Simulation summary

Ba2PSbS6 (Fm-3m) by PET-OMAD-S (machine-learned potential) => frequency of the lowest Γ-point optical mode (negative values denote imaginary frequencies) -119.0 cm-1
Zr2N2ClBr (Pmm2), biaxially strained by -0.8% in the (001) plane by LDA (VWN) => calculated band gap 1.82 eV
Ga4As3P (Cm), ε_biax = -3% in the (001) plane, all other strains zero by HSE06@PBE => calculated direct band gap 1.560 eV; vs expt.: Ga4As3P (alloy, F-43m): band gap 1.72 eV (film, photoluminescence)
InGaSe2, sheet, +1% uniaxial strain along a shortest lattice vector by PET-OMat-S+D3(BJ) (machine-learned potential) => frequency of the lowest Γ-point optical mode (negative values denote imaginary frequencies) 41.54 cm-1
Ba2ZrSnO6 (P4/mmm) by SevenNet-l3i5 (machine-learned potential) => atomic volume 15.0 Å³ per atom
TlI, two-dimensional crystal, ε_biax = +1% in plane by WC => calculated direct band gap 2.726 eV
Li3Pb (Fm-3m) by MACE-MPA-0 (machine-learned potential) (remark: without LO-TO splitting) => highest optical phonon frequency at Γ 304 cm-1
KBiZr2O6 (Pmm2), P = 7.5 GPa by DFT-PBEsol => a 4.021 angstrom, unit-cell edge length b 8.201 angstrom, c-axis lattice parameter 4.127 angstrom, density ρ 6.423 g cm⁻³, nearest-neighbor distance averaged over all atoms 2.118 angstrom, average of the 6 shortest interatomic distances from the Zr site 2.066 angstrom
MnIr3 (Cmcm), biaxially strained by -2% in the (001) plane by DFT-PBEsol => calculated band gap 0.00 eV
YVAl6 (Cmmm), ordered Amm2 structure with 80% unlike-atom pairs by DFT (r2SCAN) (remark: doubtful: it includes the strain energy of another functional's geometry) => E − E(I4mm ordering) 32.99 meV per atom
Hf3Mn2Cu9P7 (Amm2) by DFT-PBE => magnetization M 0.00 μB/atom
ZrNb2N3 (Immm), biaxially strained by -2% in the (001) plane by DFT (r2SCAN) => a 3.089 angstrom, unit-cell edge length b 4.351 angstrom, c-axis lattice parameter 9.821 angstrom, density ρ 8.029 g cm⁻³, nearest-neighbor distance averaged over all atoms 2.183 angstrom, shortest Zr–neighbor distance in the first coordination shell 2.175 angstrom
Sr4AuInN2 (Amm2), +1.2% uniaxial deformation along [100] by DFT-PBEsol (remark: doubtful) => N(E) within ~0.2 eV of EF 0.265 states/eV per atom
NbWS4 (P-6m2), biaxially strained by -1.6% in the (0001) plane by rev-vdW-DF2 => lattice strain perpendicular to the (0001) planes 0.468 %
HfNbV2O8 (P2/m) by SCAN (remark: doubtful: it includes the strain energy of another functional's geometry) => ΔHf -3.03 eV atom⁻¹
Au4Al5Ga3 (P-42m), P-42m order with 58% unlike pairs by DFT-PBE => calculated band gap 0.00 eV
AgCrMn3O8 (C2/m) by DFT-PBE => magnetization M 0.00 μB/atom
NaBi (P4/mmm) by DFT (r2SCAN) => frequency of the lowest Γ-point optical mode (negative values denote imaginary frequencies) 101.1 cm-1
TiGeSi2O8 (P3m1), P = 20 GPa by PBEsol+U => direction-averaged hole mass mh (harmonic mean) 1.736 mₑ
GeSi3O8 (C2) by HSE06@PBE => calculated direct band gap 6.578 eV
SnPbS2 (P4/nmm) by DFT-PBEsol => calculated band gap 0.00 eV; vs expt.: SnPbS2 (Pnma): optical gap 1.05 eV
Zn2HfSnO6 (R3), +0.8% biaxial strain in the (11-20) plane by DFT-PBEsol (remark: doubtful) => direction-averaged hole mass mh (harmonic mean) 4.667 mₑ
TaNbN2 (P-6) by DFT-PBEsol => a 5.190 angstrom, c-axis lattice parameter 5.785 angstrom, density ρ 11.14 g cm⁻³, nearest-neighbor distance averaged over all atoms 2.073 angstrom
MoSe2, sheet by DFT (r2SCAN) => electron affinity (EA) 4.04 eV